DFT results

tetragonal MnCuZn₆ (P4/mmm), -1% (001) biaxial strain; r2SCAN+rVV10 (remark: doubtful); strain energy: 0.423 meV atom⁻¹
InGaP2 (P3m1); DFT-HSE06; calculated minimum direct band gap: 1.486 eV; vs lab value: InGaP2 (alloy, F-43m): band gap = 1.9 eV (295 K)
Ca2SnO4 (Imma); PET-OMat-S (machine-learned potential); V/N: 15.1 Å³/atom; vs lab value: Ca2SnO4 (Pbam): volume = 13.02 Å³/atom (diffraction)
alpha-germanium telluride (R3m), +1% (0001) biaxial strain; DFT-PBEsol (remark: without LO-TO splitting); highest phonon wavenumber at q = 0 (without LO–TO splitting): 115 cm⁻¹; vs lab value: unstrained GeTe (rhombohedral, R3m): highest zone-centre phonon = 122 cm⁻¹ (A1 mode, Raman)
MgCN2 (R-3m); DFT-HSE06; calculated bandgap: 5.05 eV
orthorhombic TiRuW₂N₄ (Amm2); DFT-PBEsol; lowest zone-center optical phonon frequency (negative if imaginary): -109.3 cm⁻¹
RbK2InCl4 (P2/m); DFT-r2SCAN; shortest center-to-vertex distance in the In coordination polyhedron: 3.224 Å; longest In bond length in the first coordination shell: 3.236 Å
tetragonal TiSiC₂ (P4̄m2), [100] axis strained uniaxially by +2.4%; SCAN; strain energy: 6.028 meV atom⁻¹; uniaxial stress (tension positive): 6.970 GPa
monoclinic CrCo₂ (C2/m), with the lattice vectors of CrRh₂; DFT-r2SCAN; total magnetic moment per atom: 1.14 μ_B/atom
tetragonal MoIrZn (P4mm); PET-OMAD-S (machine-learned potential); E_f: -0.18 eV atom⁻¹
tetragonal Ti₃NbMoGa₃ (P4mm); SevenNet-l3i5 (machine-learned potential) (remark: doubtful: it relaxed to a cell whose proportions differ from the given one's by over 8%); isotropic shear modulus μ (Hill approximation): 34.25 GPa; Young's modulus (Voigt–Reuss–Hill average): 94.83 GPa; elastic stiffness constant C11: 154.8 GPa; elastic stiffness constant C12: 125.0 GPa; elastic stiffness constant C13: 123.4 GPa; elastic stiffness constant C33: 179.0 GPa
trigonal In₂Bi₂S₅ (P3̄m1), with the lattice vectors of In₂Bi₂Se₅; HSE06+D3(BJ); calculated bandgap: 0.00 eV
monoclinic ZrTiSe₆ (Pm); HISS; calculated bandgap: 1.03 eV
monoclinic Pt₆SiGe₃ (C2/m), [100] axis strained uniaxially by +1.6%; DFT-r2SCAN; longest Ge bond length in the first coordination shell: 2.623 Å; average transverse strain: -0.614 %
tetragonal TaAsO₅ (P4/nmm), [110] axis strained uniaxially by -2.4%; DFT-PBEsol; lowest zone-center optical phonon frequency (negative if imaginary): -81.55 cm⁻¹; mean electronic dielectric constant ε∞: 4.357; long-wavelength refractive index n∞ averaged over polarisation directions: 2.087
MoMnAl (I4mm); HISS; electronic density of states near the Fermi level (within about 0.2 eV): 0.284 states/eV per atom; average band velocity magnitude at EF: 4.092 10⁵ m/s; isotropic shear modulus μ (Hill approximation): 136.8 GPa; Young's modulus (Voigt–Reuss–Hill average): 337.9 GPa; elastic stiffness constant C11: 400.5 GPa; elastic stiffness constant C12: 106.2 GPa